DFT results

BiTaO4 (bismuth tantalate) in Pnc2, No. 30, substitutional Sb on the Bi site, 1 of 4 replaced
functional: MACE-MPA-0 (machine-learned potential)
substitutional energy: 0.33 eV

MoFeRhNi in I-4m2, No. 119
functional: PET-OMat-S (machine-learned potential)
lowest zone-center optical phonon frequency (negative if imaginary): 169.3 1/cm

CsNaMg2Sb2 in C2/m, No. 12
functional: r²SCAN
average volume per atom: 32.5 A^3/atom

Pb3S2Se in C2/c, No. 15, (010) face, film 12.7 angstroms in thickness
functional: GGA-PBEsol
ionization potential (IP): 4.64 eV

Hf3Ir3GaGe2 in P-62m, No. 189
functional: r²SCAN
lattice parameter a: 6.529 Å
lattice constant c: 3.988 Å
mass density: 14.97 g cm⁻³
nearest-neighbor distance averaged over all atoms: 2.606 Å
minimum interatomic distance: 2.510 Å

La2Ni4AgSi3 in P-4m2
functional: GGA-PBEsol
N(E) within ~0.4 eV of EF: 0.701 states/eV per atom

zeta-niobium(V) oxide, substitutional Zr on the Nb site, 1 of 8 replaced
functional: mBEEF
remark: doubtful: it includes the strain energy of another functional's geometry
substitutional energy: 0.30 eV

Cd6ZnSe3Te4 in Cm, No. 8
functional: LAK
computed maximum gap around the Fermi energy: 1.198 eV
computed highest occupied to lowest unoccupied eigenvalue gap: 1.198 eV

La2Se3 (lanthanum(III) selenide) in P2_1/m, No. 11, (010) face, film 10.6 angstroms in thickness
functional: HSE
computed band-gap energy: 2.09 eV
experimental value: bulk La2Se3 (I-43d): band gap 2.3 eV

TaW3S2Se6 in P-6m2, No. 187, neutral antisite Se on the S sublattice, vs. pure elements, 48 atoms/cell
functional: r²SCAN
remark: doubtful: it includes the strain energy of another functional's geometry
E_f: 0.40 eV

MgAu2ZnAl in P3m1
functional: PET-OMat-S (machine-learned potential)
Hill-averaged shear modulus GH: 27.90 GPa
Hill-averaged Young's modulus: 75.47 GPa
C11: 124.2 GPa
C12: 57.38 GPa
C13: 57.45 GPa
C33: 185.9 GPa

LaAu2Ge2 in I4/mmm, No. 139, substitutional Cu on the Au site, 1 of 10 replaced
functional: r²SCAN
N(E) within ~0.4 eV of EF: 0.274 states/eV per atom

TiIr3 in P6_3/mmc, No. 194, (0001) face, film 8.8 angstroms in thickness
functional: r²SCAN
specific surface energy: 2.57 J/m2

Cr4SnS8 in F-43m, No. 216, (110) face, film 10.6 angstroms in thickness
functional: GGA-PBEsol
specific surface energy: 0.79 J/m2

ZrCuSiP in P4/nmm, No. 129
functional: r²SCAN
remark: doubtful
N(E) within ~0.4 eV of EF: 0.152 states/eV per atom

KNa3O2 in Imma, No. 74
functional: MACE-MPA-0 (machine-learned potential)
formation energy: -1.20 eV atom⁻¹

wurtzite aluminum nitride in P6_3mc, No. 186, substitutional Mn on the Al site, 1 of 36 replaced
functional: LDA
total magnetic moment per cell: 4 μB
maximum site-projected spin moment: 3.662 μB

Ti5ZnAl2 in C2/m, No. 12, substitutional Sn on the Al site, 1 of 8 replaced
functional: GGA-PBEsol
remark: doubtful: it relaxed to a cell whose proportions differ from the given one's by over 8%
N(E) within ~0.4 eV of EF: 0.996 states/eV per atom

cubic antiperovskite Ca3GeO
functional: HSE
computed maximum gap around the Fermi energy: 0.500 eV
computed highest occupied to lowest unoccupied eigenvalue gap: 0.500 eV
experimental value: Ca3GeO (Imma): band gap 0.8 eV (powder, diffuse reflectance)

LaScAl4 in C2/m, No. 12, neutral vacancy on the Sc sublattice, 36-atom simulation cell
functional: r²SCAN
mean outward NN displacement Δr around the defect: 0.024 Å
displacement d_max of the most displaced host atom: 0.312 Å

IrNi2Sb6 in P-31m
functional: optPBE-vdW
N(E) within ~0.2 eV of EF: 0.338 states/eV per atom

AlBN2 in Pc, No. 7, (010) face, film 11.3 angstroms in thickness
functional: HSE
electron affinity: 1.57 eV

La5In3O in Fmmm, No. 69, substitutional Ge on the In site (9-fold site), 1 of 12 replaced
functional: r²SCAN
lattice parameter a: 12.11 Å
unit-cell edge length b: 12.14 Å
lattice constant c: 14.95 Å
mean dopant-site bond length (CN = 9): 3.304 Å
per-atom volume change ΔV/V0: -1.128 %

LaTlInBiSe4 in P2/m, No. 10
functional: r²SCAN
average volume per atom: 31.1 A^3/atom

Cu2SiSe3 in Cmc2_1, No. 36, substitutional Ga on the Si site, 1 of 6 replaced
functional: SevenNet-0 (machine-learned potential)
substitutional energy: -0.63 eV

V5Se2S2 in C2/m, No. 12, neutral antisite vanadium on the Se sublattice, 27-atom simulation cell
functional: r²SCAN
N(E) within ~0.4 eV of EF: 0.665 states/eV per atom

Sr3Ga3Al2 in P2_1/m, No. 11, neutral vacancy on the Sr sublattice (15-fold site), vs. pure elements, 32 atoms/cell
functional: GGA-PBEsol
E_f: 2.27 eV

Ag3Al2GaS6 in P31m, No. 157
functional: r²SCAN
average volume per atom: 18.5 A^3/atom

CdMnBr4 in R-3m, No. 166
functional: HSEsol
computed maximum gap around the Fermi energy: 3.722 eV
computed highest occupied to lowest unoccupied eigenvalue gap: 3.722 eV
maximum site-projected spin moment: 4.570 μB

antifluorite dimagnesium carbide, substitutional Pd on the Mg site, with 6.25% palladium
functional: TASK
remark: doubtful: the moment doesn't fit the electron count, so bands are partly filled on this k-mesh
total magnetic moment per cell: 1.846 μB
maximum site-projected spin moment: 0.441 μB

Sb4Se3Te3 in Immm, No. 71, (010) face, film 9.1 angstroms in thickness
functional: HSE
N(E) within ~0.2 eV of EF: 0.383 states/eV per atom

Pb3O4 (lead(II,IV) oxide) in P2_1/c, No. 14
functional: rev-vdW-DF2
formation energy: -1.12 eV atom⁻¹
experimental value: Pb3O4 (red lead, P42/mbc): formation enthalpy -171.7 kcal/mol (298 K)